Simulation summary

Within DFT (PBE), tetragonal BiOCl (P4/nmm, no. 129) is found to have a volume of 20.8 Å³ per atom. Measurements on it find a volume of 18.59 Å³/atom (diffraction).